Calculated properties

DFT-PBEsol predicts that I1 Li1 Mg1 Te1 (R3m) (remark: without LO-TO splitting) has a top optical phonon of 327 cm-1.

DFT-PBEsol gives Al1 Nb4 O16 Sb3 (P1) (remark: doubtful: the cell isn't fully relaxed; without LO-TO splitting) a top optical phonon of 922 cm-1.

DFT (r2SCAN) gives GaAlNP (P3m1) (on the lattice of GaAlNAs) (remark: without LO-TO splitting) a top optical phonon of 686 cm-1.

DFT-PBEsol predicts that A15 Ta3Au (uniaxial strain ε = +0.5% along [001]) (remark: without LO-TO splitting) has a top optical phonon of 205 cm-1.

PET-OMAD-S (machine-learned potential) gives Al2 In2 N3 Sb1 (C2) (remark: without LO-TO splitting) a top optical phonon of 647 cm-1.

PET-OMat-S (machine-learned potential) gives Cs1 La1 Se1 Te1 (R3m) (remark: without LO-TO splitting) a top optical phonon of 145 cm-1.

DFT-PBEsol predicts that ordered W0.5Mo0.5Pt (P4/mmm) (remark: without LO-TO splitting) has a top optical phonon of 223 cm-1.

hybrid DFT (HSE06) gives FeRu3Ga12 (Amm2) (+2.4% biaxial strain in the (001) plane) (remark: without LO-TO splitting) a top optical phonon of 337 cm-1.

DFT (r2SCAN) predicts that Ir1 Li1 Se2 (P-3m1) (same cell size and shape as LiIrS2) (remark: without LO-TO splitting) has a top optical phonon of 376 cm-1.

DFT-PBEsol gives C2 Ge6 Pb1 Si7 (Imm2) (remark: without LO-TO splitting) a top optical phonon of 624 cm-1.

rVV10 predicts that TeOH2 (Pca21) (remark: without LO-TO splitting) has a top optical phonon of 1794 cm-1.

DFT (LDA) predicts that full-Heusler TiRu2Sn (remark: without LO-TO splitting) has a top optical phonon of 231 cm-1.

PET-OMat-S (machine-learned potential) predicts that Ag1 Nb5 (P4/mmm) (same cell size and shape as Nb5Cu) (remark: without LO-TO splitting) has a top optical phonon of 238 cm-1.

DFT-PBEsol gives Ba2 O4 Si1 (Fddd) (remark: without LO-TO splitting) a top optical phonon of 855 cm-1. Measurements on Ba2 O4 Si1 (Pnma) find a highest zone-centre phonon of 910 cm⁻¹ (powder, Raman).

r2SCAN+D4 gives Be2 Na1 P2 Rb1 (P4mm) (remark: without LO-TO splitting) a top optical phonon of 587 cm-1.

PET-OMat-S (machine-learned potential) predicts that ZrSnO4 (I-4m2) (+2.4% biaxial strain in the (001) plane) (remark: without LO-TO splitting) has a top optical phonon of 618 cm-1.

DFT-PBEsol gives Mg1 O6 Te1 Ti1 (P312) (remark: without LO-TO splitting) a top optical phonon of 659 cm-1.

PET-MAD-S 1.6 (machine-learned potential) gives Br4 K2 Te1 (I4/mmm) (remark: without LO-TO splitting) a top optical phonon of 160 cm-1.

SevenNet-l3i5 (machine-learned potential) predicts that C4 Mo2 Si1 Ta1 (P3m1) (remark: doubtful: it relaxed to a cell whose proportions differ from the given one's by over 8%; without LO-TO splitting) has a top optical phonon of 862 cm-1.

DFT-PBEsol gives B3 N5 Sc2 (I-4m2) (at a pressure of 2 GPa) (remark: without LO-TO splitting) a top optical phonon of 1024 cm-1.

DFT-PBEsol gives In5 Mg3 Pd4 (P-43m) (remark: without LO-TO splitting) a top optical phonon of 227 cm-1.

r2SCAN+D3(BJ) predicts that Ga4TeSeS2 (Cm) (remark: without LO-TO splitting) has a top optical phonon of 343 cm-1.

AM05 gives BaSrNb2O6 (Fm-3m) (remark: without LO-TO splitting) a top optical phonon of 736 cm-1.

DFT (r2SCAN) gives Ca1 Mg2 O8 P2 (P-3) (remark: without LO-TO splitting) a top optical phonon of 1197 cm-1.

DFT (r2SCAN) gives Cd1 Hg1 S3 Te2 Zn3 (Cm) (remark: without LO-TO splitting) a top optical phonon of 311 cm-1.

DFT-PBEsol predicts that K1 Li1 Mo1 Se4 (I-4) (remark: without LO-TO splitting) has a top optical phonon of 348 cm-1.

DFT (r2SCAN) predicts that K2YBiS4 (P2/m) (+2.25% uniaxial strain along [100], other dimensions held) (remark: without LO-TO splitting) has a top optical phonon of 263 cm-1.

DFT-PBEsol predicts that Ir1 Nb3 Pt2 (P4/mmm) (remark: without LO-TO splitting) has a top optical phonon of 231 cm-1.

DFT-PBEsol gives V2In3 (C2/m) (remark: without LO-TO splitting) a top optical phonon of 312 cm-1.

DFT-PBEsol gives O5 Sb2 (Fdd2) ((001) biaxial strain, ε∥ = +2%, ε⊥ = 0) (remark: without LO-TO splitting) a top optical phonon of 812 cm-1.

DFT (r2SCAN) predicts that Cd1 Mg1 Pb1 Te4 Zn1 (P2/m) (same cell size and shape as MgPbCdSnTe4) (remark: without LO-TO splitting) has a top optical phonon of 262 cm-1.

DFT (r2SCAN) predicts that C4 Hf3 Mg1 (Pm-3m) (remark: without LO-TO splitting) has a top optical phonon of 561 cm-1.